Computed values

According to PET-MAD-S 1.6 (machine-learned potential), CSi3 (space group R3m) has a volume per atom of 14.6 Å^3/atom.

According to PBEsol, AlRuTi2 (space group P4/mmm) has a volume per atom of 14.9 Å^3/atom.

Experimentally, unstrained Sn (Fd-3m) has a volume of 34.19 Å³/atom (diffraction). According to LDA, α-Sn (-2% biaxial strain in the (001) plane) has a volume per atom of 33.6 Å^3/atom.

At the RPBE level, Al2PAs (space group P-4m2) (+4.5% biaxial strain in the (001) plane) shows a volume per atom of 23.6 Å^3/atom.

At the r2SCAN level, Al2RhIr (space group P4/mmm) shows a volume per atom of 13.3 Å^3/atom.

At the PBEsol level, ordered HgTe0.5S0.5 (space group P-4m2) shows a volume per atom of 29.9 Å^3/atom.

At the PET-OMAD-S (machine-learned potential) level, NiAs-type ScTe (space group P63/mmc) shows a volume per atom of 24.5 Å^3/atom.

Experiment gives AlAg (R-3m) a volume of 17.18 Å³/atom (diffraction). At the PET-OMAD-S (machine-learned potential) level, AlAg (space group P-3m1) shows a volume per atom of 16.3 Å^3/atom.

According to MACE-MPA-0 (machine-learned potential), In2ScN3 (space group P-3m1) has a volume per atom of 12.5 Å^3/atom.

At the PET-OMat-S (machine-learned potential) level, PdRuHfSi2 (space group I-4m2) shows a volume per atom of 15.6 Å^3/atom.

At the MACE-MPA-0 (machine-learned potential) level, InGaTe2 (space group P4/mmm) shows a volume per atom of 28.5 Å^3/atom.

In experiments on TiSi2 (Fddd), the volume is 14.14 Å³/atom (diffraction). According to r2SCAN, C54 TiSi2 (space group Fddd) has a volume per atom of 14.0 Å^3/atom.

In the lab, Mg (P63/mmc) shows a volume of 23.79 Å³/atom (diffraction). According to PET-OMAD-S (machine-learned potential), hcp Mg (space group P63/mmc) has a volume per atom of 22.4 Å^3/atom.

According to PBE, O3-NaCoO2 (space group R-3m) (at 10 GPa) has a volume per atom of 9.1 Å^3/atom.

At the PET-OMAD-S (machine-learned potential) level, AlIn3 (space group Pm-3m) shows a volume per atom of 23.5 Å^3/atom.

Experimentally, ScAg2In (Fm-3m) has a volume of 18.97 Å³/atom (diffraction). According to PBEsol, ScAg2In (space group Fm-3m) has a volume per atom of 18.6 Å^3/atom.

According to PBEsol, Al2GaPSb2 (space group Cm) has a volume per atom of 25.8 Å^3/atom.

At the PBE level, ordered Hg0.5Zn0.5Se (space group R3m) shows a volume per atom of 27.0 Å^3/atom.

In the lab, unstrained InP (F-43m) shows a volume of 25.03 Å³/atom (diffraction). At the PET-MAD-S 1.6 (machine-learned potential) level, cubic InP (space group F-43m) (-0.5% uniaxial strain along [111]) shows a volume per atom of 25.7 Å^3/atom.

At the AM05 level, CuAu-I Ga0.5Al0.5As (+1.6% uniaxial strain along [001]) shows a volume per atom of 23.0 Å^3/atom.

According to PBE, ScInN2 (space group R3m) has a volume per atom of 15.3 Å^3/atom.

Experimentally, unstrained C (Fd-3m) has a volume of 5.67 Å³/atom (283 K, diffraction). According to PBE+D4, C (space group Fd-3m) (+1.6% uniaxial strain along [001]) has a volume per atom of 5.7 Å^3/atom.

In the lab, unstrained ZnTe (F-43m) shows a volume of 28.22 Å³/atom (diffraction). At the PBEsol level, zinc-blende ZnTe (+3% uniaxial strain along [111]) shows a volume per atom of 28.4 Å^3/atom.

In experiments on AlNi (Pm-3m), the volume is 11.96 Å³/atom (diffraction). At the PBEsol level, β-AlNi shows a volume per atom of 11.7 Å^3/atom.